Simulation summary

BEEF-vdW gives GaFeIrSc in No. 216 a lowest q = 0 optical phonon frequency ν<sub>opt</sub> (minus sign if imaginary) of 147.3 1/cm. GGA-PBEsol predicts that BaCaMg2In2 in P-3m1 has a mean atomic volume of 30 Å^3/atom. LDA gives SnSi<sub>2</sub>Ge<sub>3</sub> in No. 8 (ε<sub>biax</sub> = -1% in the (001) plane) a calculated electronic band gap of 0.2 eV. When CdTe (F-43m) is measured, the volume is 34.01 Å³/atom (diffraction). r²SCAN gives wurtzite CdTe a mean atomic volume of 35 Å^3/atom. OFR2 gives Cu<sub>3</sub>K<sub>2</sub>RbAs<sub>2</sub> in No. 166 an average electron effective mass of 0.35 m₀. LDA gives ordered CdS<sub>0.75</sub>Te<sub>0.25</sub> in No. 8 a bulk modulus B<sub>0</sub> of 57 GPa. PET-MAD-S 1.6+D3(BJ) (machine-learned potential) predicts that PbHg2ZnS4 in Pmm2 (remark: doubtful: it relaxed to a cell whose proportions differ from the given one's by over 8%) has a ΔH<sub>f</sub> of -0.5 eV/atom. rSCAN gives MgCd<sub>2</sub>S<sub>2</sub>Te in No. 156 a hole conductivity effective mass (directional harmonic mean) of 0.308 m₀. PBE0 gives Ag2Cu2TiSe4 in I-42m a calculated electronic band gap of 2.9 eV. GGA-PBEsol gives MoZr<sub>3</sub>C<sub>2</sub>N<sub>2</sub> in No. 187 (remark: without LO-TO splitting) a highest-frequency Γ mode without LO–TO splitting of 705 1/cm. rev-vdW-DF2 gives ordered GeS<sub>0.5</sub>Te<sub>0.5</sub>Se in No. 8 a mean atomic volume of 31 Å^3/atom. r²SCAN+rVV10 gives NiHfSi in No. 129 a DOS near E<sub>F</sub> (about ±0.2 eV) of 0.479 states/eV per atom. HSEsol+SOC predicts that Sn<sub>2</sub>Sc<sub>6</sub>SiTe<sub>3</sub> in No. 12 (at p = 0.5 GPa) has a mean atomic volume of 24 Å^3/atom. TM gives Nb<sub>5</sub>TaS<sub>6</sub> in No. 162 a DOS near E<sub>F</sub> (about ±0.4 eV) of 0.610 states/eV per atom. MS-PBEl predicts that Al<sub>3</sub>Ni<sub>2</sub>Ru in No. 123 has a DOS near E<sub>F</sub> (about ±0.2 eV) of 0.345 states/eV per atom. r²SCAN gives Zn<sub>5</sub>MgTeSSe<sub>4</sub> in No. 8 a mean bond length at the S site for 4-fold coordination of 2.401 Å and a mean bond length at the Te site for 4-fold coordination of 2.646 Å.